DFT results

[LDA] La5YO9 (space group #157) (remark: doubtful: it includes the strain energy of another functional's geometry): formation energy = -3.73 eV per atom
[LDA] Sr4CaCdO6 (space group #12): formation energy = -3.06 eV per atom
[PBEsol] Ta2W5 (space group R-3m): volume = 16.1 Å³ per atom
[PBEsol+DMFT] CsCuF5 (space group #12), lattice fixed to that of CsAgF5: largest lasting moment of a d shell in the paramagnet = 0.205 μB, largest instantaneous moment of a d shell = 1.118 μB, mass enhancement of the quasiparticles = 1.649
[r2SCAN0] ZrSiC2 (space group #156), -1.2% equibiaxial strain in (0001): computed band gap = 2.03 eV
[HSE06] 4H-GeC (space group P63mc): computed band gap = 3.00 eV
[PBEsol] Sr2Ag3In (space group #8), at 2 gigapascals: volume = 24.5 Å³ per atom
[r²SCAN] BaSrRuCdO6 (space group #8): mean distance from Sr to its 5 nearest neighbours = 2.594 Å, mean distance from Ba to its 5 nearest neighbours = 2.730 Å
[r²SCAN] ordered Sr2As0.5P0.5 (space group #63): volume = 32.0 Å³ per atom
[SCAN+rVV10] Ca2AlGaO5 (space group #8): energy of mixing from Ca2Al2O5 and Ca2Ga2O5 in the Fmmm structure = 0.826 meV/atom
[r2SCAN+rVV10] NiPtAl2 (space group #119): volume = 13.1 Å³ per atom
[r²SCAN] PdSn2 (space group #225): volume = 22.7 Å³ per atom; vs experiment: PdSn2 (I41/acd): volume 21.37 Å³/atom (diffraction)